Simulation summary

cubic Hf$_2$IrCu (Fm$\bar{3}$m)
functional: sX-LDA
calculated energy band gap: 0.00 eV

rhombohedral GaS (R$\bar{3}$m)
functional: rev-vdW-DF2
average volume per atom: 21.9 Å³/atom
measured: GaS (P63/mmc): volume = 21.57 Å³/atom (diffraction)

orthorhombic TiNb$_2$Sb (Ama2)
functional: PET-OMat-S (machine-learned potential)
remark: without LO-TO splitting
maximum zone-center phonon frequency (no LO-TO splitting): 259 cm-1

triclinic Bi$_4$O$_7$ (P$\bar{1}$)
functional: DD-r2SCANH
calculated energy band gap: 2.55 eV
measured: band gap = 1.89 eV (optical gap quoted from earlier work)

monoclinic HgAl$_2$PbCl$_4$ (C2/m)
functional: r²SCAN
formation enthalpy: -0.89 eV per atom

BaBeSbH (P3m1)
functional: PBEsol+D3(BJ)
electron effective mass m*: 0.84 mₑ

tetragonal Hf$_2$MnRh (P4/mmm)
functional: r²SCAN
density: 13.21 g/cc
average nearest-neighbor distance: 2.738 Å
cell length a: 3.183 Å
cell length c: 6.389 Å
⟨d⟩ from the Mn site to its 14 NNs: 2.917 Å

hexagonal Pt$_3$Rh (P$\bar{6}$m2)
functional: HSE06
remark: doubtful: it includes the strain energy of another functional's geometry
formation enthalpy: 0.05 eV per atom